First-principles data

According to DFT-r2SCAN, CoCu7 in P21/m has a DOS near EF (about ±0.4 eV) of 0.412 states/eV per atom, a spin polarization near the Fermi level of -27.10 % and a largest local spin magnetic moment μ_spin of 1.951 μ_B.

According to DFT-r2SCAN, Fe5Ga3 in Cmmm, #65 has a DOS near EF (about ±0.4 eV) of 0.544 states/eV per atom, a spin polarization near the Fermi level of -35.19 % and a largest local spin magnetic moment μ_spin of 2.625 μ_B.

According to DFT-HSE06, the V_Ti^0 defect (site 2 of 2) in Ti3PtSe6 in R-3, #148 (30-site supercell) has a DOS near EF (about ±0.4 eV) of 0.371 states/eV per atom.

At the rev-vdW-DF2 level, RuIr3Si2 in Pmc2_1, #26 shows a DOS near EF (about ±0.4 eV) of 0.524 states/eV per atom.

At the HSEsol level, the Au_Rh defect in Y2IrRh in P4/mmm, #123 (substitution level 1/8) shows a DOS near EF (about ±0.4 eV) of 0.351 states/eV per atom.

At the SCAN+rVV10 level, the V_Ru^0 defect in CaRu2Zn2B in P4/mmm, #123 (24-site supercell) shows a DOS near EF (about ±0.4 eV) of 0.577 states/eV per atom.

According to DFT-r2SCAN, Ga substituting for Zn (site 2 of 2) in MgRh5Zn4 in P4/mmm (1 in 16) (remark: doubtful: the average over energy may be far from the value at the Fermi level itself, and can even change the other way) has a DOS near EF (about ±0.4 eV) of 0.659 states/eV per atom.

At the DFT-HSE06 level, a neutral N interstitial in Mg14GaSn in P-6m2 (32-atom cell) shows a DOS near EF (about ±0.4 eV) of 0.348 states/eV per atom.

At the HSE12s level, Sr4PdZn3 in Pmm2, #25 shows a DOS near EF (about ±0.4 eV) of 0.606 states/eV per atom.

According to DFT-r2SCAN, the V_Au^0 defect (site 1 of 4) in Mg2Au9Zn in P4/mmm, #123 (24-site supercell) has a DOS near EF (about ±0.4 eV) of 0.259 states/eV per atom.

According to N12, W substituting for Hf (18-fold site) in Hf2Ni12P7 in P-6 (1 in 4) has a DOS near EF (about ±0.4 eV) of 0.447 states/eV per atom.

At the r2SCAN+D3(BJ)-ATM+SOC level, Ta2WCN2 in P1, #1 shows a DOS near EF (about ±0.4 eV) of 0.144 states/eV per atom.

According to DFT-PBEsol, the V_Pd^0 defect (site 3 of 4) in FePd9Sn2 in P4/mmm, #123 (24-site supercell) has a DOS near EF (about ±0.4 eV) of 0.665 states/eV per atom, a spin polarization near the Fermi level of -17.57 %, a total magnetic moment per cell of 8.896 μ_B and a largest local spin magnetic moment μ_spin of 3.390 μ_B.

According to WC, La2Cu2Al3Ga3 in C2, #5 has a DOS near EF (about ±0.4 eV) of 0.298 states/eV per atom.

At the DFT-r2SCAN level, the V_In^0 defect in Hf6PtIn2 in P-62m, #189 (27-site supercell) shows a DOS near EF (about ±0.4 eV) of 0.845 states/eV per atom.

At the BEEF-vdW level, the Si_Al defect (next to 6 Al, 2 Cu, 2 Ti and 2 W) in Ti2WCuAl8 in Amm2, #38 (substitution level 1/24) shows a DOS near EF (about ±0.4 eV) of 0.466 states/eV per atom.

At the DFT-r2SCAN level, the Y_Ba defect (14-fold site) in Ba5Ga5Sn in P-6m2, #187 (substitution level 1/15) shows a DOS near EF (about ±0.4 eV) of 0.362 states/eV per atom.

At the DFT-r2SCAN level, the Al_Ge defect in Fe2Pt5Ge in Pbam, #55 (substitution level 1/4) shows a DOS near EF (about ±0.4 eV) of 0.701 states/eV per atom, a total magnetic moment per cell of 0.000 μ_B and a largest local spin magnetic moment μ_spin of 3.366 μ_B.

At the DFT-HSE06 level, BaSrHfNbO6 in F-43m, #216 (remark: doubtful) shows a DOS near EF (about ±0.4 eV) of 0.197 states/eV per atom.

According to rMS-RPBEl, the Al_i^0 defect in Zr2AgAl in P4/mmm, #123 (32-site supercell) has a DOS near EF (about ±0.4 eV) of 0.705 states/eV per atom.

At the DFT-PBEsol level, the Nb_V defect in VIr3 in Pm-3m, #221 (substitution level 1/8) shows a DOS near EF (about ±0.4 eV) of 0.620 states/eV per atom.

At the r2SCAN+D3(BJ)-ATM level, a neutral Rh vacancy in Ru2RhAl3 in P-3m1 (36-atom cell) shows a DOS near EF (about ±0.4 eV) of 0.465 states/eV per atom.

At the DFT-r2SCAN level, the Li_Ga defect (site 2 of 3) in Ba2In3Ga4Sn in C222, #21 (substitution level 1/12) shows a DOS near EF (about ±0.4 eV) of 0.299 states/eV per atom.

At the vdW-DF2 level, the Zn_Al defect in HfFePtAl in F-43m, #216 (substitution level 1/8) shows a DOS near EF (about ±0.4 eV) of 0.472 states/eV per atom, a spin polarization near the Fermi level of 56.51 %, a total magnetic moment per cell of 6.995 μ_B and a largest local spin magnetic moment μ_spin of 0.988 μ_B.

Experimentally, Mn3Ge (P63/mmc) has an ordered moment of 2.5 μB (for Mn, roughly, at 100 K, by neutron diffraction, on a powder). At the DFT-HSE06 level, Mn3Ge in R-3m, #166 shows a DOS near EF (about ±0.4 eV) of 0.546 states/eV per atom, a spin polarization near the Fermi level of -59.33 % and a largest local spin magnetic moment μ_spin of 4.389 μ_B.

At the r2SCAN+SOC level, Cd substituting for Sb (site 3 of 3) in La4Ni3Sb8 in Fmm2 (1 in 16) shows a DOS near EF (about ±0.4 eV) of 0.552 states/eV per atom.

At the DFT-HSE06 level, the Au_Sc^0 defect (8-fold site) in Sc3Pt2Au in P4/mmm, #123 (24-site supercell) shows a DOS near EF (about ±0.4 eV) of 0.418 states/eV per atom.

At the TM level, Ir substituting for Pt (site 1 of 2) in Pt4Cu3 in I4/mmm (1 in 20) shows a DOS near EF (about ±0.4 eV) of 0.946 states/eV per atom.

According to DFT (LDA), the V_Ag^0 defect (site 1 of 2) in Ag2ZnAsS4 in I-4, #82 (32-site supercell) has a DOS near EF (about ±0.4 eV) of 0.306 states/eV per atom.

According to DFT-PBEsol, HfMoWO9 in P4mm (remark: doubtful: two programs disagree under PBEsol) has a DOS near EF (about ±0.4 eV) of 0.515 states/eV per atom.

According to DFT-r2SCAN, the Au_Rh defect (site 1 of 3) in Y2Rh4AlGe3 in P-4m2, #115 (25% Au doping) has a DOS near EF (about ±0.4 eV) of 0.578 states/eV per atom.

According to r2SCAN+D3(BJ), the Sb_W defect (site 2 of 4) in ordered WS0.5Te1.5 in Pm, #6 (25% Sb doping) has a DOS near EF (about ±0.4 eV) of 0.370 states/eV per atom.